Calculated properties

VPd2 [Immm], -2.4% [001] uniaxial strain by hybrid DFT (HSE06) -> average volume per atom 13.9 Å3/atom [experimental value: unstrained VPd2 (Immm): volume 14.18 Å³/atom (diffraction)]
K3Sc3Se2STe3 [Cm], +1.6% uniaxial strain along [100] by DFT (PBEsol) -> average volume per atom 27.8 Å3/atom
BaNiZnF6 [P312] by DFT (PBEsol) -> average volume per atom 15.1 Å3/atom
V3Rh5 [Amm2] by DFT (PBEsol) -> average volume per atom 13.2 Å3/atom
SrZn2Bi2 [P-3m1] by DFT (r2SCAN) -> average volume per atom 29.2 Å3/atom
SrAuGa2Sn [Imm2] by DFT-LDA -> average volume per atom 22.0 Å3/atom
MgSc2Sn [P4/mmm] by DFT (r2SCAN) -> average volume per atom 22.2 Å3/atom
LiAsSe2 [R3m] by DFT (r2SCAN) -> average volume per atom 21.1 Å3/atom [experimental value: LiAsSe2 (Cc): volume 21.74 Å³/atom (100 K, diffraction)]
AgCu3Al2 [Cmmm] by DFT (PBEsol) -> average volume per atom 13.3 Å3/atom
rock-salt InAs [Fm-3m] by DFT (r2SCAN) -> average volume per atom 23.0 Å3/atom [experimental value: InAs (F-43m): volume 27.79 Å³/atom (diffraction)]
BeMgZn2S4 [P-42m], (100)-plane biaxial strain: -1% by DFT (PBEsol) -> average volume per atom 18.4 Å3/atom
NaLi3Cl4 [Imm2] by DFT (PBEsol) -> average volume per atom 21.1 Å3/atom
Ti4WNi3 [P4/mmm] by DFT-LDA -> average volume per atom 13.3 Å3/atom
InGa5As3Sb3 [P3m1], (0001)-plane biaxial strain: +2.4% by N12 -> average volume per atom 27.5 Å3/atom
In4NP2Bi [Pmm2] by N12 -> average volume per atom 25.1 Å3/atom
Ca2PF [Pmmn], (001)-plane biaxial strain: +2% by MS1 -> average volume per atom 22.3 Å3/atom
ZrTa2VSi2 [Cm] by MACE-MPA-0 (machine-learned potential) -> average volume per atom 16.3 Å3/atom
Ta3NbRh4In2 [Amm2], (010)-plane biaxial strain: +0.8% by PET-OMAD-S (machine-learned potential) -> average volume per atom 16.7 Å3/atom
Ga6NP5 [Pmm2] by PET-OMat-S (machine-learned potential) -> average volume per atom 19.1 Å3/atom
Sr4AsSbBr2 [P2/m] by DFT (r2SCAN) -> average volume per atom 35.2 Å3/atom
In5As3S3 [Pmm2] by DFT (r2SCAN) -> average volume per atom 28.6 Å3/atom
TaGa2 [P4/mmm] by DFT (PBEsol) -> average volume per atom 20.1 Å3/atom
Ti4NbWAl6 [C2/m] by hybrid DFT (HSE06) -> average volume per atom 15.8 Å3/atom
Mn2Bi [P4/nmm] by PET-OMat-S (machine-learned potential) (remark: not the ground state) -> average volume per atom 19.1 Å3/atom